According to DFT (r2SCAN), Ba8Au5 (C2/m, no. 12) has a mean atomic volume of 45.9 Å3/atom.

At the r²SCANh level, ordered In0.9375Al0.0625Sb (Cm, no. 8) shows a mean atomic volume of 34.4 Å3/atom.

At the DFT (r2SCAN) level, Ti8AlC4 (P63/mmc, no. 194) shows a mean atomic volume of 13.4 Å3/atom.

At the DFT (r2SCAN) level, CsCl-type HfCo shows a mean atomic volume of 15.9 Å3/atom. In experiments on it, the volume is 15.84 Å³/atom (diffraction).

At the DFT (r2SCAN) level, Hf2Rh5In (Pbam) shows a mean atomic volume of 15.8 Å3/atom.

According to r²SCAN+rVV10, MgHg2Cd2Se5 (C2, no. 5) has a mean atomic volume of 28.1 Å3/atom.

At the DFT (r2SCAN) level, TiNi6Ge (P4/mmm, no. 123) shows a mean atomic volume of 11.2 Å3/atom.

At the hybrid DFT (HSE06) level, InAl2N3 (Cmc21, no. 36) shows a mean atomic volume of 11.8 Å3/atom.

According to DFT (LDA), Pt15AgB16 (Cm, no. 8) has a mean atomic volume of 11.2 Å3/atom.

At the DFT (r2SCAN) level, Sr2MnSi2O7 (P-421m, no. 113) shows a mean atomic volume of 14.2 Å3/atom. Experimentally, it has a volume of 14.21 Å³/atom (293 K, diffraction).

According to DFT (r2SCAN), LaCu3 (Pnma, no. 62) has a mean atomic volume of 17.5 Å3/atom.

At the r²SCAN0 level, Sr23YZr4O32 (Cmmm, no. 65) shows a mean atomic volume of 17.1 Å3/atom.

According to revTPSS, Rh4Si5 (P21/m, no. 11) has a mean atomic volume of 13.9 Å3/atom.

According to DFT (r2SCAN), Zr4PtCu (I422, no. 97) has a mean atomic volume of 19.6 Å3/atom.

At the r²SCAN+rVV10 level, BaMg2S3 (Immm, no. 71) shows a mean atomic volume of 22.9 Å3/atom.

According to DFT (r2SCAN), Ta4Os (I4/m) has a mean atomic volume of 17.1 Å3/atom.

According to r²SCAN+rVV10, Bi5CuS8 (C2, no. 5) has a mean atomic volume of 24.2 Å3/atom.

At the DFT (r2SCAN) level, CaPt6Ga4 (P-6m2, no. 187) shows a mean atomic volume of 16.4 Å3/atom.

According to DFT (r2SCAN), Rh3CuAl2 (P-3m1) has a mean atomic volume of 13.0 Å3/atom.

According to DFT (r2SCAN), Y4GaGe3 (Pmm2, no. 25) has a mean atomic volume of 23.0 Å3/atom.

According to DFT (r2SCAN), ZrTiC (Imma, no. 74) has a mean atomic volume of 15.4 Å3/atom.

At the DFT (r2SCAN) level, VCr2AlB4 (Pmmm) (no spin) shows a mean atomic volume of 8.7 Å3/atom.

According to DFT (r2SCAN), Ag26CrF27 (Fm-3m) has a mean atomic volume of 14.8 Å3/atom.

According to DFT (r2SCAN), FeGe53 (F-43m) has a mean atomic volume of 22.8 Å3/atom.

At the r²SCAN+rVV10 level, MgHfO3 (R3c, no. 161) shows a mean atomic volume of 11.2 Å3/atom.

According to hybrid DFT (HSE06), Sr2Ca2NF5 (Immm) has a mean atomic volume of 16.6 Å3/atom.

At the DFT (r2SCAN) level, 6H-BaFeO3 (P63/mmc, no. 194) shows a mean atomic volume of 12.5 Å3/atom. When BaFeO3 (R3m) is measured, the volume is 13.08 Å³/atom (293 K, diffraction).

At the DFT (r2SCAN) level, Be3As2 (Ia-3, no. 206) (no spin) shows a mean atomic volume of 14.9 Å3/atom.

At the hybrid DFT (HSE06) level, Sr3CdGa8(SeO3)16 (P1) shows a mean atomic volume of 13.8 Å3/atom.

According to r²SCAN+rVV10, MnNiP (P-62m) has a mean atomic volume of 11.7 Å3/atom.

According to DFT (r2SCAN), LiInS2 (Pna21, no. 33) has a mean atomic volume of 22.9 Å3/atom. In the lab, LiInS2 (Pna21) shows a volume of 22.43 Å³/atom (diffraction).

According to DFT (r2SCAN), Y8CoNi8Bi7 (F-43m, no. 216) has a mean atomic volume of 22.1 Å3/atom.